At the PBE0 level, InYBa2Se5 (Cmc2_1, no. 36) shows a lattice constant a of 4.277 Å, a lattice constant b of 19.009 Å and a lattice constant c of 13.430 Å. Experiment gives it a = 4.252, b = 18.74, c = 13.271 Å (153 K, diffraction, on the paper's own axes).
At the LDA level, NaGe3P3 (Pmc2_1, no. 26) shows a lattice constant a of 3.585 Å, a lattice constant b of 8.177 Å and a lattice constant c of 10.194 Å. In experiments on NaGe3P3 (Pmc21), a = 3.628, b = 8.407, c = 10.332 Å (93 K, diffraction, on the paper's own axes).
According to HSE06, KAg2SbS3 (P-1) has a lattice constant a of 6.850 Å, a lattice constant b of 9.495 Å, a lattice constant c of 11.081 Å, a cell angle α of 91.60 degrees, a cell angle β of 92.50 degrees and a cell angle γ of 89.91 degrees.
At the revPBE level, InNaSe2 (R-3m, no. 166) shows a lattice constant a of 4.078 Å and a lattice constant c of 21.472 Å. In experiments on InNaSe2 (R-3m), a = 3.972, c = 20.89 Å (CsCl2I type).
According to BLYP, CoTiO3 (R-3) has a lattice constant a of 5.119 Å and a lattice constant c of 14.180 Å. Experiment gives it a = 5.066, c = 13.918 Å (ilmenite type, 298 K, X-ray diffraction).
According to r2SCAN+D3, PbVO3Cl (Pnma) has a lattice constant a of 10.058 Å, a lattice constant b of 5.251 Å and a lattice constant c of 7.136 Å. When it is measured, a = 10.058, b = 5.289, c = 7.187 Å (single crystal, 298 K, single-crystal X-ray diffraction, on the paper's own axes).
According to vdW-DF-cx, ThBa3Se7 (Imm2, no. 44) has a lattice constant a of 5.783 Å, a lattice constant b of 12.384 Å and a lattice constant c of 9.457 Å.
According to r2SCAN, BaZnOS (Cmcm) has a lattice constant a of 3.966 Å, a lattice constant b of 12.953 Å and a lattice constant c of 6.147 Å. In the lab, it shows a = 3.962, b = 12.854, c = 6.117 Å (240 K, diffraction, on the paper's own axes).
At the rVV10 level, hexagonal sodium antimonide shows a lattice constant a of 5.352 Å and a lattice constant c of 9.502 Å. As measured, it has a = 5.366, c = 9.515 Å (hexagonal).
According to MS2, Ba2HgS5 (Pnma) has a lattice constant a of 12.201 Å, a lattice constant b of 8.720 Å and a lattice constant c of 8.402 Å. In the lab, it shows a = 12.19, b = 8.677, c = 8.371 Å (293 K, diffraction, on the paper's own axes).
At the HSE06 level, BaTe4O9 (C2/c) shows a lattice constant a of 19.999 Å, a lattice constant b of 4.573 Å, a lattice constant c of 23.236 Å and a cell angle β of 112.92 degrees.
According to BLYP, Sr2Si5N8 (Pmn2_1, no. 31) has a lattice constant a of 5.796 Å, a lattice constant b of 6.916 Å and a lattice constant c of 9.477 Å.